* Cs2KTlF6 (Fm-3m): DFT-r2SCAN shear modulus 16 GPa, Young's modulus 42 GPa
* Li3Y3FeGe2 (P-62m): DFT-PBE magnetic moment 0.00 μB per atom
* orthorhombic gallium chromium sulfide GaCrS$_3$ (Fddd): DFT-PBE magnetic moment 0.00 μB per atom
* tetragonal H$_4$O$_4$Si (I4$_1$/a): r²SCAN+rVV10 volume 10.3 Å³ per atom
* monoclinic indium vanadium fluoride InVF$_3$ (C2/m): r²SCAN+U volume 19.1 Å³ per atom
* MoAl5B2C2 (P3m1): DFT-r2SCAN formation energy -0.12 eV per atom
* KMo2O6 (P4/mmm): r²SCAN+U largest atomic moment 0.25 μB, magnetisation 0.00 T, size of the spin polarisation at Fermi level 0.0 %, lead of parallel spins over the best other order -11 meV per magnetic atom
* RbInSn2Se6 (P1): DFT-r2SCAN formation energy -0.72 eV per atom
* gamma-iron orthosilicate (Fd$\bar{3}$m): PBE+U density 4.66 g/cm³; vs experiment: density = 4.848 g/cm³ (γ, spinel type, X-ray density)
* cubic antiperovskite Ca$_3$NSb: DFT-r2SCAN density 3.74 g/cm³, cohesive energy 4.02 eV/atom
* monoclinic FeBr$_2$·2H$_2$O (C2/m): r²SCAN+U+rVV10 density 3.37 g/cm³, energy above competing phases -26 meV/atom
* orthorhombic lithium titanium oxide LiTi$_2$O$_4$ (Imma): r²SCAN+U volume 10.8 Å³ per atom; vs experiment: LiTi2O4 (Fd-3m): volume = 10.55 Å³/atom (diffraction)